Computed values

## Hf₂CN (R3̄m)
GGA-PBEsol results
lattice parameter a: 3.223 Å
unit-cell parameter c: 31.48 Å
ρ_calc: 13.48 g/cm3
mean nearest-neighbour (NN) spacing: 2.254 Å
minimum first-shell distance around N: 2.248 Å
first-shell N bond distance (max.): 2.311 Å

## Co₄GeSi₃ (P2₁), [001] axis strained uniaxially by +1%
GGA-PBEsol results
lattice parameter a: 6.256 Å
lattice parameter b: 4.428 Å
unit-cell parameter c: 6.364 Å
ρ_calc: 7.396 g/cm3
mean nearest-neighbour (NN) spacing: 2.313 Å
minimum first-shell distance around Ge: 2.356 Å

## antiperovskite Cr₃GaN
GGA-PBEsol results
lattice parameter a: 3.777 Å
ρ_calc: 7.386 g/cm3
mean nearest-neighbour (NN) spacing: 2.045 Å
lab value: a = 3.879 Å (cubic antiperovskite)

## Fe₃Co₂Ni (P4/mmm), [001] axis strained uniaxially by +1%
DFT-LDA results
lattice parameter a: 2.797 Å
unit-cell parameter c: 8.113 Å
ρ_calc: 9.004 g/cm3
mean nearest-neighbour (NN) spacing: 2.390 Å
minimum first-shell distance around Fe: 2.385 Å
first-shell Fe bond distance (max.): 2.797 Å

## MoRu₃ (Imm2)
GGA-PBEsol results
lattice parameter a: 2.718 Å
lattice parameter b: 8.607 Å
unit-cell parameter c: 4.706 Å
ρ_calc: 12.04 g/cm3
mean nearest-neighbour (NN) spacing: 2.645 Å
minimum first-shell distance around Ru: 2.642 Å

## GeSi3O8 (P3)
GGA-PBE results
lattice parameter a: 5.116 Å
unit-cell parameter c: 8.844 Å
ρ_calc: 2.359 g/cm3
mean nearest-neighbour (NN) spacing: 1.642 Å
minimum first-shell distance around O: 1.623 Å
first-shell O bond distance (max.): 1.765 Å

## MgMn6Sn6 (P6/mmm), spins ferromagnetic
GGA-PBEsol results
lattice parameter a: 5.362 Å
unit-cell parameter c: 8.798 Å
ρ_calc: 8.083 g/cm3
mean nearest-neighbour (NN) spacing: 2.708 Å
lab value: MgMn6Sn6 (P6/mmm): a = 5.52, c = 9.043 Å (powder XRD)

## Mg₂SiGeO₆ (R3)
DFT-LDA results
lattice parameter a: 4.821 Å
unit-cell parameter c: 13.49 Å
ρ_calc: 4.501 g/cm3
mean nearest-neighbour (NN) spacing: 1.840 Å
minimum first-shell distance around Si: 1.764 Å
first-shell Si bond distance (max.): 1.835 Å

## TiNbGe₂Si₂ (F222), [010] axis strained uniaxially by -1%
GGA-PBEsol results
lattice parameter a: 4.892 Å
lattice parameter b: 8.345 Å
unit-cell parameter c: 8.679 Å
ρ_calc: 6.416 g/cm3
mean nearest-neighbour (NN) spacing: 2.573 Å
minimum first-shell distance around Ge: 2.560 Å

## ZrTa₄C₅ (C2/m), -2.4% isotropic strain within the (001) plane
GGA-PBE results
lattice parameter a: 10.35 Å
lattice parameter b: 3.118 Å
unit-cell parameter c: 7.901 Å
ρ_calc: 13.05 g/cm3
mean nearest-neighbour (NN) spacing: 2.207 Å
minimum first-shell distance around Zr: 2.263 Å

## TeI2 (P42/mnm), at 1 GPa
PBE+D3(BJ) results
lattice parameter a: 8.044 Å
unit-cell parameter c: 3.993 Å
ρ_calc: 4.902 g/cm3
mean nearest-neighbour (NN) spacing: 2.994 Å
minimum first-shell distance around Te: 2.994 Å
first-shell Te bond distance (max.): 2.994 Å

## Cs6OCl4 (R-3c), -1% biaxial strain in the (0001) plane
GGA-PBE results
lattice parameter a: 13.42 Å
unit-cell parameter c: 17.01 Å
ρ_calc: 3.586 g/cm3
mean nearest-neighbour (NN) spacing: 3.113 Å
minimum first-shell distance around Cs: 2.868 Å
first-shell Cs bond distance (max.): 2.868 Å
lab value: unstrained Cs6OCl4 (R-3c): a = 13.247, c = 16.58 Å (diffraction)

## HfPtSi (Pnma), +2% isotropic strain within the (001) plane
GGA-PBEsol results
lattice parameter a: 6.655 Å
lattice parameter b: 3.942 Å
unit-cell parameter c: 7.392 Å
ρ_calc: 13.76 g/cm3
mean nearest-neighbour (NN) spacing: 2.546 Å
minimum first-shell distance around Hf: 2.728 Å
lab value: HfPtSi (Pnma): a = 6.544, b = 3.88, c = 7.5 Å (X-ray diffraction, on the paper's own axes)

## WMo₆ (Fmmm), -1% isotropic strain within the (010) plane
GGA-PBEsol results
lattice parameter a: 3.101 Å
lattice parameter b: 4.473 Å
unit-cell parameter c: 30.75 Å
ρ_calc: 11.83 g/cm3
mean nearest-neighbour (NN) spacing: 2.686 Å
minimum first-shell distance around W: 2.698 Å

## Y2Ti2O3S3 (P-4m2), at 5 GPa
GGA-PBEsol results
lattice parameter a: 3.626 Å
unit-cell parameter c: 12.02 Å
ρ_calc: 4.389 g/cm3
mean nearest-neighbour (NN) spacing: 2.182 Å
minimum first-shell distance around Ti: 1.877 Å
first-shell Ti bond distance (max.): 2.323 Å

## Ga₂AsSb (R3m), [0001] axis strained uniaxially by +3%
r²SCAN results
lattice parameter a: 4.157 Å
unit-cell parameter c: 42.17 Å
ρ_calc: 5.307 g/cm3
mean nearest-neighbour (NN) spacing: 2.545 Å
minimum first-shell distance around Sb: 2.605 Å
first-shell Sb bond distance (max.): 2.711 Å

## TiMoTe₄ (C2/m), [010] axis strained uniaxially by -2%
rev-vdW-DF2 results
lattice parameter a: 28.23 Å
lattice parameter b: 3.522 Å
unit-cell parameter c: 6.365 Å
ρ_calc: 7.045 g/cm3
mean nearest-neighbour (NN) spacing: 2.738 Å
minimum first-shell distance around Ti: 2.751 Å

## InAl₃C₃ (P6̄m2), [0001] axis strained uniaxially by +0.5%
DFT-LDA results
lattice parameter a: 3.374 Å
unit-cell parameter c: 9.400 Å
ρ_calc: 4.153 g/cm3
mean nearest-neighbour (NN) spacing: 2.002 Å
minimum first-shell distance around C: 1.948 Å
first-shell C bond distance (max.): 2.125 Å

## 1T-TiSe₂, +0.5% isotropic strain within the (0001) plane
PBE+D3(BJ) results
lattice parameter a: 3.499 Å
unit-cell parameter c: 5.842 Å
ρ_calc: 5.518 g/cm3
mean nearest-neighbour (NN) spacing: 2.544 Å
minimum first-shell distance around Ti: 2.544 Å
first-shell Ti bond distance (max.): 2.544 Å
lab value: unstrained TiSe2 (P-3m1): a = 3.528, c = 6.003 Å; unstrained TiSe2 (hexagonal, P-3m1): density = 5.26 g/cm³

## WMoTe₄ (P6̄m2), [11̄00] axis strained uniaxially by -0.8%
rVV10 results
lattice parameter a: 3.577 Å
unit-cell parameter c: 14.27 Å
ρ_calc: 8.257 g/cm3
mean nearest-neighbour (NN) spacing: 2.761 Å
minimum first-shell distance around W: 2.763 Å
first-shell W bond distance (max.): 2.769 Å

## Pb₂ZrTiO₆ (I4/m), -1% isotropic strain within the (110) plane
GGA-PBEsol results
lattice parameter a: 5.648 Å
unit-cell parameter c: 8.038 Å
ρ_calc: 8.412 g/cm3
mean nearest-neighbour (NN) spacing: 2.096 Å
minimum first-shell distance around O: 1.943 Å
first-shell O bond distance (max.): 2.099 Å

## perovskite-type Mn₄C, -1% isotropic strain within the (111) plane
GGA-PBE results
remark: doubtful
lattice parameter a: 3.756 Å
ρ_calc: 7.264 g/cm3
mean nearest-neighbour (NN) spacing: 2.031 Å
minimum first-shell distance around Mn: 1.878 Å
first-shell Mn bond distance (max.): 2.671 Å
perpendicular strain ε⊥ along the (111) normal: 0.700 %
lab value: unstrained Mn4C (Pm-3m): a = 3.873 Å (X-ray powder diffraction)

## BaCaMn2Bi4 (P4mm)
GGA-PBEsol results
remark: not the ground state
lattice parameter a: 4.546 Å
unit-cell parameter c: 11.00 Å
ρ_calc: 8.206 g/cm3
mean nearest-neighbour (NN) spacing: 3.051 Å
minimum first-shell distance around Ca: 3.355 Å
first-shell Ca bond distance (max.): 3.421 Å

## TaNb₂V₃N₆ (Pm), [010] axis strained uniaxially by -1%
GGA-PBEsol results
lattice parameter a: 5.636 Å
lattice parameter b: 2.816 Å
unit-cell parameter c: 7.383 Å
ρ_calc: 8.765 g/cm3
mean nearest-neighbour (NN) spacing: 2.096 Å
minimum first-shell distance around Nb: 2.104 Å